Calculated properties

Mg2SeTe (space group P3m1) was studied in mBEEF, where its computed minimum direct energy gap equals 2.759 eV.
Rb2SCl6 (space group No. 225) was studied in r2SCAN+SOC, where its computed minimum direct energy gap equals 2.521 eV.
Sr2Sc3InO8 (space group No. 8) (+2.25% biaxial strain in the (100) plane) was studied in AM05, where its computed minimum direct energy gap equals 3.050 eV.
Within DD-RSH-CAM, Y6WO12 (space group R-3) (+2.4% uniaxial strain along [0001]) is found to have a computed minimum direct energy gap of 6.130 eV.
BaMgHfSe4 (space group No. 125) was studied in RS-DDH, where its computed minimum direct energy gap equals 4.143 eV.
Within GGA-PBEsol, Li2GeF6 (space group No. 162) (on the lattice of Li2PbF6) is found to have a computed minimum direct energy gap of 5.715 eV.
Within HSE, Be2Cd2STe3 (space group No. 25) is found to have a computed minimum direct energy gap of 1.911 eV.
Within r2SCAN+D3(BJ), HfSn2S5Se (space group P3m1) is found to have a computed minimum direct energy gap of 1.740 eV.
Within HSE, HgCdC4N4S4 (space group No. 82) (+1.5% uniaxial strain along [100]) is found to have a computed minimum direct energy gap of 3.712 eV. Measurements on unstrained HgCdC4N4S4 (I-4) find a band gap of 3.27 eV.
Within HSE, Na2LaScSeS3 (space group No. 6) (+2% biaxial strain in the (010) plane, other dimensions held) is found to have a computed minimum direct energy gap of 2.903 eV, a total energy per atom referenced to zero strain of 5.946 meV/atom and an average in-plane stress (σ_xx + σ_yy)/2 (tensile > 0) of 1.923 GPa.
Within HSE, Al3B2As5 (space group R3m) is found to have a computed minimum direct energy gap of 1.235 eV.
HgF2 (space group No. 62) (+1% uniaxial strain along [100]) was studied in HSE, where its computed minimum direct energy gap equals 2.719 eV, its total energy per atom referenced to zero strain equals 0.364 meV/atom and its axial stress under uniaxial loading (tensile positive) equals 0.830 GPa.
In3GaP3Sb (space group No. 160) was studied in r²SCAN, where its computed minimum direct energy gap equals 0.431 eV.
In2GaAlP4 (space group No. 8) (-3.6% biaxial strain in the (100) plane, other dimensions held) was studied in GGA-PBEsol, where its computed minimum direct energy gap equals 1.277 eV.
Sn2PtS3Se3 (space group No. 8) (at 1 GPa) was studied in HSE, where its computed minimum direct energy gap equals 1.851 eV.
Al4PAs2Sb (space group No. 160) (+3% uniaxial strain along [0001]) was studied in r²SCAN, where its computed minimum direct energy gap equals 0.974 eV.
Within DD-RSH-CAM, ordered Hg0.25Zn0.75Se (space group No. 156) is found to have a computed minimum direct energy gap of 1.588 eV.
Within HSE, In3Al2PSb4 (space group No. 160) (+2% biaxial strain in the (0001) plane) is found to have a computed minimum direct energy gap of 0.254 eV.
Na2InYI6 (space group No. 146) (on the lattice of Na2InBiI6) was studied in DD-PBE0, where its computed minimum direct energy gap equals 4.281 eV.
Within HSE, CaO (space group P63/mmc) is found to have a computed minimum direct energy gap of 5.080 eV. Measurements on CaO (Fm-3m) find a smallest direct gap of 7.08 eV (assigned to Γ though others put the least direct gap at X, at an unstated temperature).
Within LDA, KC2O2 (space group No. 12) (on the lattice of RbC2O2) (remark: doubtful: it relaxed to a cell whose proportions differ from the given one's by over 8%) is found to have a computed minimum direct energy gap of 2.758 eV.
Within HSE, TlHfS2Cl (space group P21/m) (+1.5% uniaxial strain along [010]) is found to have a computed minimum direct energy gap of 2.249 eV.
Within GW (G0W0@r2SCAN), wurtzite InP (-4.5% biaxial strain in the (10-10) plane, other dimensions held) is found to have a computed minimum direct energy gap of 1.819 eV. In experiments on InP (P63mc), the band gap is 1.42 eV (nanostructure, 300 K, photoluminescence).
ordered GaAs0.875Sb0.125 (space group No. 115) was studied in r2SCANh, where its computed minimum direct energy gap equals 1.157 eV.
NaLiTe (space group F-43m) was studied in r²SCAN, where its computed minimum direct energy gap equals 3.148 eV.
Within HSE06+D3(BJ), VO4 (space group No. 15) is found to have a computed minimum direct energy gap of 2.350 eV.
herzenbergite (SnS) (-2.25% uniaxial strain along [010], other dimensions held) was studied in LDA (remark: doubtful: it relaxed to a cell whose proportions differ from the given one's by over 8%), where its computed minimum direct energy gap equals 0.413 eV. Experiment gives unstrained SnS (orthorhombic layered, Pnma) a smallest direct gap of 1.33 eV (single crystal, 300 K, spectroscopic ellipsometry).
Within B1WC, Bi3SbS4Br4 (space group P1) (+2.4% biaxial strain in the (100) plane, other dimensions held) is found to have a computed minimum direct energy gap of 2.559 eV.
Within HSE, ordered Si0.5Ge0.5 (space group No. 44) is found to have a computed minimum direct energy gap of 0.912 eV.
Within HSE, PbTe (space group No. 194) (+1.6% uniaxial strain along [11-20]) is found to have a computed minimum direct energy gap of 0.470 eV, a total energy per atom referenced to zero strain of 1.041 meV/atom and an axial stress under uniaxial loading (tensile positive) of 0.599 GPa. Experiment gives unstrained PbTe (rocksalt, Fm-3m) a smallest direct gap of 0.32 eV (300 K).
Within HISS+SOC, ordered In0.2Al0.8Sb (space group No. 82) is found to have a computed minimum direct energy gap of 2.117 eV.
TiSn2S5Se (space group No. 156) was studied in r²SCAN, where its computed minimum direct energy gap equals 0.492 eV.